First-principles data

DFT-r2SCAN gives ordered Ni₂CuGe₀.₅Si₀.₅ (P4/mmm) a V/N of 11.1 Å3/atom.
DFT-r2SCAN gives PdP (P6₃/mmc) a V/N of 15.6 Å3/atom.
DFT-HSE06 predicts that Pb2WO5 (C2/m) has a V/N of 18.3 Å3/atom.
r2SCAN+rVV10 predicts that AlSiSe (R-3m) has a V/N of 23.4 Å3/atom.
DFT-r2SCAN predicts that NbTe₅ (Cmcm) has a V/N of 34.5 Å3/atom.
DFT-HSE06 predicts that Ca4In6O13 (Iba2) has a V/N of 14.0 Å3/atom.
DFT-r2SCAN predicts that La₃MgO (Pm-3m) has a V/N of 26.9 Å3/atom.
DFT-r2SCAN predicts that MgTaRh2 (P4/mmm) has a V/N of 15.6 Å3/atom.
When CuAuF5 (P-1) is measured, the volume is 13.74 Å³/atom (diffraction). DFT-r2SCAN predicts that CuAuF₅ (P-1) has a V/N of 13.7 Å3/atom.
r2SCAN+rVV10 gives Mg4VO5 (C2/m) a V/N of 9.3 Å3/atom.
DFT-r2SCAN predicts that Cd₃TeSe₂ (Imm2) has a V/N of 30.8 Å3/atom.
DFT-r2SCAN predicts that Bi12MnTa3O28 (P1) has a V/N of 14.6 Å3/atom.
r2SCAN+rVV10 gives Sc₂NiGe (P2₁/m) a V/N of 17.6 Å3/atom.
As measured, Ir (Fm-3m) has a volume of 14.15 Å³/atom (diffraction). DFT-r2SCAN gives face-centered cubic Ir a V/N of 14.2 Å3/atom.
r2SCAN+rVV10 predicts that Na₂HgSiTe₄ (I-42m) has a V/N of 29.3 Å3/atom.
When TlInS2 (P63/mmc) is measured, the volume is 23.63 Å³/atom (diffraction). r2SCAN+rVV10 predicts that TlInS2-III (P63/mmc) has a V/N of 23.7 Å3/atom.